Calculated properties

trigonal Ag2PdSn (P3m1, No. 156), same cell size and shape as Ag2CuSn; PBEsol; average nearest-neighbor distance 2.745 Å; mean distance between the palladium site and the 12 closest atoms 2.888 Å
hexagonal LiRu3Si2 (P6/mmm, No. 191), same cell size and shape as YRu3Si2; PW91; magnetic moment per atom 0.27 Bohr magnetons per atom
orthorhombic GaIn2AsSb2 (Imm2, No. 44); PET-OMat-S (machine-learned potential) (remark: without LO-TO splitting); highest-frequency Γ mode without LO–TO splitting 205 cm⁻¹
orthorhombic Ba5In4S7Te4 (Imm2, No. 44), +2% equibiaxial strain in (001); revPBE+D3(BJ); calculated bandgap 1.10 eV; vs lab value: unstrained Ba5In4S7Te4 (Imm2): band gap 2.13 eV (optical absorption edge)
rhombohedral ScInAl2O6 (R3, No. 146), uniaxial strain ε = -1.5% along [0001]; PBE; calculated bandgap 3.29 eV
Pt3SeS5 (P3m1), +3% biaxial strain in the (0001) plane; rev-vdW-DF2; elastic strain energy 20.52 meV per atom; mean in-plane stress (negative in compression) 5.944 GPa
NaMnO2 (C2/m), on the lattice of NaNiO2; MACE-MPA-0 (machine-learned potential) (remark: without LO-TO splitting); highest-frequency Γ mode without LO–TO splitting 575 cm⁻¹
tetragonal Li2PdI6 (I4/mmm, No. 139), pressurized to 0.5 GPa; PBE; cell volume per atom 35.5 A^3/atom